Computed values

orthorhombic Si7C [Amm2]
functional: HISS
atomic volume: 17.2 Å³/atom

cubic In2Pt [Fm-3m], +1.2% biaxial strain in the (111) plane
functional: HSE06 hybrid DFT
atomic volume: 22.2 Å³/atom
measured: unstrained In2Pt (Fm-3m): volume 21.48 Å³/atom (diffraction)

Ag2HfZn3 [P4/mmm]
functional: PET-MAD-S 1.6 (machine-learned potential)
remark: doubtful: it relaxed to a cell whose proportions differ from the given one's by over 8%
atomic volume: 16.2 Å³/atom

wurtzite gallium arsenide [P6_3mc]
functional: rev-vdW-DF2
atomic volume: 23.3 Å³/atom
measured: GaAs (F-43m): volume 22.59 Å³/atom (diffraction)

rhombohedral VNa3H6 [R-3]
functional: PET-OMat-S (machine-learned potential)
atomic volume: 12.0 Å³/atom

monoclinic InGeGaTe3 [C2]
functional: DFT (PBEsol)
atomic volume: 26.4 Å³/atom

orthorhombic Zr4CN3 [Cmmm]
functional: vdW-DF3-opt2
atomic volume: 12.2 Å³/atom

orthorhombic Al3Pd6NbTa2 [Cmmm]
functional: r2SCAN meta-GGA
atomic volume: 15.1 Å³/atom

tetragonal CuHfY [P4/nmm]
functional: DFT (PBEsol)
atomic volume: 21.5 Å³/atom

ScAlTa2O8 [P2/m]
functional: DFT (PBEsol)
atomic volume: 11.0 Å³/atom

tetragonal RhTa [P4/mmm]
functional: DFT (PBEsol)
atomic volume: 15.4 Å³/atom

SrIrCuZn [R3m]
functional: MACE-MPA-0 (machine-learned potential)
atomic volume: 21.8 Å³/atom

tetragonal ordered Ta4Al0.5Ga0.5Ge [P422]
functional: AM05
atomic volume: 16.5 Å³/atom

monoclinic BiAsSe2Te [P2_1/m], at 3 GPa
functional: optB88-vdW
atomic volume: 27.4 Å³/atom

tetragonal Cu3IrTi4 [P4mm]
functional: DFT (PBEsol)
atomic volume: 14.1 Å³/atom

trigonal B4P2AsSb [P3m1]
functional: DFT (PBEsol)
atomic volume: 13.5 Å³/atom